DFT (r2SCAN) predicts that Hg2Cd [I4/mmm] has a net spin moment of 0.00 Bohr magnetons per atom.

DFT (r2SCAN) predicts that VWN2 [R3m, #160] has an average volume per atom of 9.8 Å^3/atom.

DFT (r2SCAN) gives ScAu2 [I4/mmm, #139] (without spin polarization) an enthalpy of formation of -0.87 eV/atom. In the lab, ScAu2 (I4/mmm) shows a formation enthalpy of -250.2 kJ/mol (high-temperature direct synthesis calorimetry).

DFT-PBE predicts that Li2BeSi [F-43m, #216] has a calculated bandgap energy of 0.33 eV.

DFT (r2SCAN) gives the (111) surface plane of AuCu3-type YPd3 a work function Φ of 4.01 eV.

hybrid DFT (HSE06) gives Ba3Mg3Sb4 [I-43d, #220] a calculated direct band gap of 0.89 eV.

DFT (r2SCAN) gives LiSc2Cl6 [C2/c, #15] an enthalpy of formation of -2.28 eV/atom.

r2SCAN+rVV10 gives Hg3Re2O8 [P-1, #2] an enthalpy of formation of -1.29 eV/atom.

DFT (r2SCAN) gives Cm2NiRu3 [R-3m, #166] an average volume per atom of 17.3 Å^3/atom.

r2SCAN+rVV10 gives Mg5Po3Te2 [Cmc21, #36] a mass density of 4.69 g/cc, an energy relative to competing phases of 17 meV/atom and a cohesive energy Ec of 2.98 eV/atom.

DFT (r2SCAN) predicts that Sr12(O2)13 [P-1, #2] has a calculated bandgap energy of 0.66 eV.

r2SCAN+rVV10 predicts that LiVO3 (lithium metavanadate) [C2/c, #15] has an average volume per atom of 10.0 Å^3/atom.

DFT-PBE gives U2N2Se [P-3m1] a net spin moment of 0.79 Bohr magnetons per atom.

hybrid DFT (HSE06) gives Cs2CaNiF6 [Fm-3m, #225] a calculated bandgap energy of 6.58 eV.

DFT-PBE gives NbB4 [C2/m, #12] a mass density of 5.43 g/cc, a cohesive energy Ec of 6.75 eV/atom and a D(EF) of 0.24 per eV per atom.

linear response in PBEsol predicts that CaNiGeH [P4/nmm, #129] has a λ of 0.36.

hybrid DFT (HSE06) gives LiMn2AgAs2 [P4/nmm, #129] a max. atomic moment of 4.27 Bohr magnetons, a Js of 0.00 T and a ferromagnetic stabilization energy relative to the lowest competing magnetic order of -304 meV per magnetic atom.

hybrid DFT (HSE06) predicts that K2NaMoF6 [Fm-3m, #225] has a calculated bandgap energy of 4.32 eV.

r2SCAN+rVV10 gives PaNbO4Cl2 [P-1] (no spin) an average volume per atom of 19.7 Å^3/atom.

DFT-PBE gives ErAu2 [I4/mmm, #139] an average volume per atom of 20.8 Å^3/atom. In the lab, it shows a volume of 19.94 Å³/atom (diffraction).

DFT (r2SCAN) predicts that Nb4GeAs3 [C2] has a net spin moment of 0.00 Bohr magnetons per atom.

DFT (r2SCAN) gives Co3AlS8 [R-3, #148] an enthalpy of formation of -0.52 eV/atom.

r2SCAN+U gives NaFeF3 (sodium iron trifluoride) [P-1, #2] a mass density of 3.51 g/cc and an energy relative to competing phases of 16 meV/atom.

DFT (r2SCAN) predicts that GdPd7B2 [C222, #21] has a smallest principal plasma frequency of 2.47 eV, a highest Drude plasma frequency along any direction of 3.36 eV, a root mean square Fermi velocity of 3.91 10⁵ m/s, a resistivity–mean free path product of 24.5 10⁻¹⁶ Ω m², a resistivity times electron mean free path along the axis where the product is smallest of 21.8 10⁻¹⁶ Ω m² and a highest ρλ among the transport axes of 30.3 10⁻¹⁶ Ω m².

r2SCAN+U gives LiMn(O2)(PO4) [P42/m, #84] a mass density of 3.34 g/cc and an energy relative to competing phases of 109 meV/atom.

DFT-PBEsol gives Sr7Pt3 [P63mc, #186] a net spin moment of 0.00 Bohr magnetons per atom.

DFT (r2SCAN) predicts that NaPtSi3 [I4mm, #107] has a mass density of 5.85 g/cc, an energy relative to competing phases of 63 meV/atom, a cohesive energy Ec of 4.47 eV/atom and a D(EF) of 0.39 per eV per atom.

r2SCAN+rVV10 gives BaAg2S2 [P-3m1, #164] a modulus of elasticity in shear of 20 GPa and a Young's modulus E of 53 GPa.

DFT (r2SCAN) predicts that Sr2AgZn2P3 [P63/mmc] has an average volume per atom of 21.8 Å^3/atom.

r2SCAN+rVV10 gives NaTe4 [P-1, #2] (remark: the crystal is unstable) an exothermicity of the O2 uptake reaction of 4.53 eV per molecule.

hybrid DFT (HSE06) predicts that TlVCl3 [Pm-3m] has a net spin moment of 0.00 Bohr magnetons per atom.

hybrid DFT (HSE06) predicts that IrVO4 [Pc] has a calculated bandgap energy of 0.58 eV.